Computed values

When Ag$_2$PtO$_3$ (Cm) is calculated with HSE, the calculated E$_g$^dir is 2.12 eV.

When Cu3Ta7O19 (P63/m) is calculated with HSE, the calculated E$_g$^dir is 2.63 eV.

We ran HSE on La$_4$Sn$_3$GeO$_{14}$ (R$\bar{3}$m) and found that its calculated E$_g$^dir is 4.29 eV.

When Ag$_3$PS$_4$ (I$\bar{4}$2m) is calculated with r2SCAN+rVV10, the calculated E$_g$^dir is 1.70 eV. Experimentally, Ag3PS4 (Pmn21) has a band gap of 2.43 eV (powder, diffuse reflectance).

When Cs5SnSbP2 (Pnma) is calculated with HSE, the calculated E$_g$^dir is 1.43 eV and the calculated band-gap energy (incl. SOC) is 1.38 eV.

We ran r2SCAN+U on La$_2$NpO$_4$S (R$\bar{3}$m) and found that its calculated E$_g$^dir is 1.85 eV.

When Au$_3$InO$_6$ (C2/m) is calculated with HSE, the calculated E$_g$^dir is 2.42 eV.

We ran HSE on BeZnGe2As4 (I-42m) and found that its calculated E$_g$^dir is 0.73 eV.

When V$_2$Ir$_2$Ge$_7$Si$_2$ (Imm2) is calculated with HSE, the calculated E$_g$^dir is 0.98 eV, the ρ is 6.90 g/cm3 and the decomposition energy (negative if stable) is 166 meV/atom.

We ran HSE on Be3V2O8 (C2) and found that its calculated E$_g$^dir is 4.57 eV.

When Ba$_2$MnO$_4$ (I4/mmm) is calculated with r2SCAN+U, the calculated E$_g$^dir is 0.82 eV.

When Cu4ZrSe4 (P-43m) is calculated with HSE, the calculated E$_g$^dir is 2.53 eV, the ρ is 5.71 g/cm3 and the decomposition energy (negative if stable) is 12 meV/atom.

When Mg$_2$Ga$_2$(CN$_2$)$_5$ (P$\bar{1}$) is calculated with r2SCANh, the calculated E$_g$^dir is 4.12 eV and the ρ is 3.07 g/cm3.

When BiNbOF$_6$ (Aem2) is calculated with r2SCANh, the calculated E$_g$^dir is 4.64 eV and the ρ is 5.10 g/cm3.

We ran HSE on SrP (P-62m) and found that its calculated E$_g$^dir is 1.84 eV.

We ran HSE on BaCaSn (Pnma) and found that its calculated E$_g$^dir is 0.69 eV, its ρ is 4.28 g/cm3 and its decomposition energy (negative if stable) is -60 meV/atom.

We ran HSE on Ag$_3$NSeO$_3$ (R3c) and found that its calculated E$_g$^dir is 2.23 eV, its ρ is 6.14 g/cm3 and its decomposition energy (negative if stable) is 334 meV/atom.

We ran HSE on SrBiO$_3$ (P2$_1$/c) and found that its calculated E$_g$^dir is 2.26 eV, its ρ is 7.45 g/cm3 and its decomposition energy (negative if stable) is 11 meV/atom.

We ran HSE on Cs2Cd2Te3 (P41212) and found that its calculated E$_g$^dir is 1.50 eV.

We ran HSE on Li$_2$MgSi$_4$Se$_2$S$_2$ (P$\bar{3}$m1) and found that its calculated E$_g$^dir is 1.46 eV and its calculated band-gap energy (incl. SOC) is 1.40 eV.

We ran HSE on NaNbS$_2$ (P6$_3$/mmc) and found that its calculated E$_g$^dir is 1.75 eV.

When Cs$_4$RbSiBiAs$_2$ (P2$_1$/m) is calculated with r²SCAN, the calculated E$_g$^dir is 0.81 eV.

When WO$_3$ (I23) is calculated with HSE, the calculated E$_g$^dir is 2.96 eV. Experimentally, WO3 (P21/c) has a smallest direct gap of 3.5 eV (direct optical gap, photoelectrochemical).

We ran HSE on BeWO(PO$_4$)$_2$ (P2/c) and found that its calculated E$_g$^dir is 3.87 eV.